Computed values

Experimentally, TiO2 (P42/mnm) has a band gap of 3.0 eV (rutile). Calculations on rutile titania with HSE06 yield a calculated band gap Eg of 3.33 eV. With PBEsol, we obtain for the orthorhombic AuPb2Sn2(100) surface in Aea2, No. 41 (13.9 Å film) a work function φ of 3.82 eV. Calculations on a 2D sheet of nickel(II) bromide (NiBr2) with HSE06 yield an ionisation energy of 7.44 eV. Calculations on the orthorhombic NiPtSi2(100) surface in Pmn2_1, No. 31 (7.0 Å film) with PBE yield a work function φ of 4.82 eV. With r2SCAN, we obtain for B-site S (9-fold site) in hexagonal BNbRu in P-62m, No. 189 (16.7% S) a DOS near EF (about ±0.4 eV) of 0.516 states/eV per atom. Calculations on orthorhombic lanthanum cuprate (La2CuO4) in Fmmm, No. 69 with PBEsol yield a DOS near EF (about ±0.4 eV) of 0.188 states/eV per atom. Calculations on the magnesium metagermanate ilmenite(0001) surface (13.8 Å film) with r2SCAN (remark: doubtful: it includes the strain energy of another functional's geometry) yield a surface energy γ of 1.15 J/m². Calculations on a neutral Cu-site vacancy (site 1 of 2) in hexagonal Cu6GeZn in P-6m2, No. 187 (24-atom cell) with PBEsol yield a DOS near EF (about ±0.4 eV) of 0.310 states/eV per atom. Calculations on a (10-10) film of BaMg2 (about 11 Å thick, with In for the outermost Mg) with PBEsol yield a work function φ of 2.50 eV. Calculations on Al substituting for Zn in CeAgZnAs2 in P3m1 (1 in 6) with PBE (remark: doubtful: the moment doesn't fit the electron count, so bands are partly filled on this k-mesh) yield a total spin magnetic moment of the cell of 6.778 μB and a maximum site-projected spin moment of 0.962 μB. With PET-OMat-S (machine-learned potential), we obtain for orthorhombic MoNTi in Imma, No. 74 a ΔHf of -0.84 eV per atom. In the lab, bulk BiSb3Te6 (alloy, R-3m) shows a band gap of 0.17 eV (FTIR absorption edge). Calculations on a 2D sheet of monoclinic BiSb3Te6 in Pm, No. 6 (1 layer) with HSE06 yield a calculated band gap Eg of 1.12 eV. With SevenNet-l3i5 (machine-learned potential), we obtain for As substituting for S in PdSeS in P21/c (1 in 8) (remark: doubtful: it includes the strain energy of another functional's geometry) a substitution energy E_sub of 0.19 eV. With PBEsol, we obtain for rhombohedral CGeSn2 in R3m, No. 160 a lowest optical phonon frequency at Γ (imaginary shown as negative) of 52.93 cm^-1. Calculations on the (111) face of germanium (Ge) (6.7 Å film, hydrogen-capped) with PBEsol yield an ionisation energy of 4.63 eV. Calculations on Sc3BiO4Se2 in Amm2 with r2SCAN yield a calculated band gap Eg of 1.27 eV. With PBE, we obtain for Ni-site Co (next to 3 In, 2 Ni and 3 Sb) in monoclinic In2Ni3Sb2 in Cm, No. 8 (16.7% Co) an a-axis lattice constant of 12.42 Å, a unit-cell parameter b of 4.036 Å, a unit cell dimension c of 5.309 Å, an average distance from the dopant site to its 8 nearest neighbors of 2.645 Å and a change in cell volume per atom of -0.246 %. Experiment gives bulk GaSb (zincblende, F-43m) a band gap of 0.75 eV (300 K). With PBEsol, we obtain for the (110) face of gallium antimonide (GaSb) (8.6 Å film) a calculated Eg^dir of 0.965 eV. With PBE, we obtain for O-site Br in rutile iridium dioxide (1 in 16) an a-axis lattice constant of 4.636 Å, a unit cell dimension c of 3.224 Å, an average distance from the dopant site to its 3 nearest neighbors of 2.306 Å and a change in cell volume per atom of 5.317 %. Calculations on the (001) face of monoclinic yttrium niobate (YNbO4) in P2_1, No. 4 (15.8 Å film) with PBE0@PBE yield an electron affinity (EA) of 0.61 eV. Experiment gives HfO2 (phase not stated) an electron affinity of 2.5 eV. With PBE, we obtain for the tetragonal hafnia(100) surface (10.8 Å film) an electron affinity (EA) of 2.00 eV. With r2SCAN, we obtain for a neutral Ta-site vacancy in cubic K2NbO6Ta in Fm-3m, No. 225 (40-atom cell) an average nearest-neighbor outward relaxation at the defect site of 0.124 Å and a greatest distance moved by any host atom of 0.124 Å. With LDA, we obtain for a (001) film of NiO (about 10 Å thick, with Cu for the outermost Ni) a magnetic moment of 0.09 μB/atom. Calculations on P-site S in rhombohedral In2PSb in R3m, No. 160 (14.3% S) with PBE yield a DOS near EF (about ±0.4 eV) of 0.121 states/eV per atom.